DFT results

- TiTa2NbCo8 (space group R3m): MACE-MPA-0 (machine-learned potential) (remark: without LO-TO splitting) ω_max(Γ) 344 cm-1
- AlBSb2, freestanding sheet: HSE06@PBE computed VBM–CBM gap 1.41 eV
- monoclinic Nb2O5 (space group #10): MACE-MPA-0 (machine-learned potential) (remark: doubtful) average volume per atom 14.5 A^3/atom [observed: Nb2O5 (C2/c): volume 11.91 Å³/atom (diffraction)]
- monoclinic InGa2Al3N6 (space group #8): PBEsol+D3(BJ) (remark: doubtful: it includes the strain energy of another functional's geometry) ΔHf -0.92 eV/atom
- rhombohedral Li2MgC2O6 (space group #148): MACE-MPA-0 (machine-learned potential) (remark: without LO-TO splitting) ω_max(Γ) 1380 cm-1
- InScO3 (space group R3c): PBE ΔHf -2.48 eV/atom
- tetragonal Sr2HfSnO6 (space group #123): LDA (remark: doubtful: it includes the strain energy of another functional's geometry) ΔHf -3.17 eV/atom
- Ti3GaO6 (space group R3): PBE net magnetic moment μ 0.10 μB/atom